First-principles data

- SrZn2F6 (C2/m), +1.2% biaxial strain in the (001) plane: SevenNet-l3i5+D3(BJ) (machine-learned potential) E_strained − E_unstrained 1.162 meV/atom, average of the two in-plane principal stresses (tension taken as positive) 1.025 GPa
- Mg2NiAg3 (R-3m): LDA N(E) within ~0.2 eV of EF 0.448 states/eV per atom
- laitakarite (Bi4Se3), -3% uniaxial strain along [1-100]: r2SCAN+D3(BJ) (remark: without LO-TO splitting) highest-frequency Γ mode without LO–TO splitting 171 cm-1
- MoP2 (molybdenum diphosphide) (C2/m), +3% biaxial strain in the (001) plane: r2SCAN a-axis lattice constant 8.733 angstrom, lattice parameter b 3.265 angstrom, c-axis length 7.413 angstrom, ρ 5.735 g/cm3, mean nearest-neighbor separation 2.424 angstrom, minimum first-shell distance around P 2.236 angstrom; vs expt.: MoP2 (C2/m): c = 7.472 Å (X-ray diffraction, on the paper's own axes)
- Ti2FeIr2PdAl2 (P-4m2): r2SCAN a-axis lattice constant 4.216 angstrom, c-axis length 6.295 angstrom, ρ 10.34 g/cm3, mean nearest-neighbor separation 2.604 angstrom
- Ra3BaO4 (Cmmm): PBEsol lowest q = 0 optical phonon frequency ν_opt (minus sign if imaginary) -46.51 cm-1, average high-frequency dielectric constant 4.357, orientationally averaged refractive index in the long-wavelength limit 2.087
- Fe5NiGa2 (I4/mmm): r2SCAN+rVV10 magnetization M 1.6 μB/atom
- NaPbIrH6 (F-43m): vdW-DF-cx ΔEf -0.2 eV per atom
- ordered Sc2Se1.5S0.5Te (C2): PET-MAD-S 1.6+D3(BJ) (machine-learned potential) atomic volume 26 Å3/atom
- L10 MnPd (P4/mmm), +3% uniaxial strain along [001], other dimensions held: PET-OMat-S (machine-learned potential) (remark: doubtful: it relaxed to a cell whose proportions differ from the given one's by over 8%) frequency of the highest optical mode at Γ in the computed cell 198.8 cm-1, E_strained − E_unstrained 5.652 meV/atom, uniaxial stress (+ tensile, − compressive) 3.860 GPa
- GeH4 (germanium tetrahydride) (I-43m): HSE06+D3 (remark: doubtful: two programs disagree under rev-vdW-DF2) atomic volume 16 Å3/atom
- NaBiO2 (C2/c): r2SCAN lowest q = 0 optical phonon frequency ν_opt (minus sign if imaginary) 75.73 cm-1
- MgZn3Hg2S5Se (Cm): PBEsol average electron effective mass 0.10 m_e
- In4Al2AsP5 (P3m1): PBEsol (remark: doubtful) average high-frequency dielectric constant 10.60, orientationally averaged refractive index in the long-wavelength limit 3.256
- MgAg2SiTe4 (I-42m): PBEsol (remark: without LO-TO splitting) highest-frequency Γ mode without LO–TO splitting 347 cm-1
- ordered In0.2Ga0.8As (R3m): r2SCAN reciprocal of the direction-averaged inverse hole effective mass 0.112 m_e
- 3R-copper indium oxide, +3.6% shear strain between [11-20] and [1-100]: HSE06 calculated bandgap 1.7 eV
- ordered KBaAs0.5P0.5 (P-4m2): PET-OMat-S (machine-learned potential) Hill shear modulus 9.58 GPa, Young's modulus E in the Hill approximation 25.27 GPa, elastic stiffness c11 36.31 GPa, elastic stiffness c12 21.12 GPa, elastic stiffness c13 12.90 GPa, elastic stiffness c33 43.58 GPa
- Sn3Te2Se (R32): r2SCAN (remark: without LO-TO splitting) highest-frequency Γ mode without LO–TO splitting 99 cm-1
- Hf2FeCoAl8 (I4/mmm): WC magnetization M 0.1 μB/atom
- In5N2P2As (R3m): TASK N(E) within ~0.2 eV of EF 0.061 states/eV per atom
- Mg2Zn2SSe3 (P3m1): HSE06 atomic volume 24 Å3/atom
- Ba2ZnH6 (P-3m1), +2.4% biaxial strain in the (0001) plane: PBEsol atomic volume 13 Å3/atom
- Cd2MgZn3Se6 (P1): r2SCAN atomic volume 25 Å3/atom